Simulation summary

## CSi₃O₈ [Cmmm]
PBE results
calculated bandgap energy: 2.1 eV

## Be₄TeO₇ [F-43m], -0.5% equibiaxial strain in (111)
PBEsol results
volume per atom: 9 Å^3/atom
experiment: unstrained Be4TeO7 (F-43m): volume = 9.06 Å³/atom (diffraction)

## AgLi₂F₃ [I4/mmm]
PBE results
me*: 0.71 m_0

## SnSi₂O₆ [C2]
mBJ results
remark: doubtful
hole effective mass (harmonic mean over directions): 3.594 m_0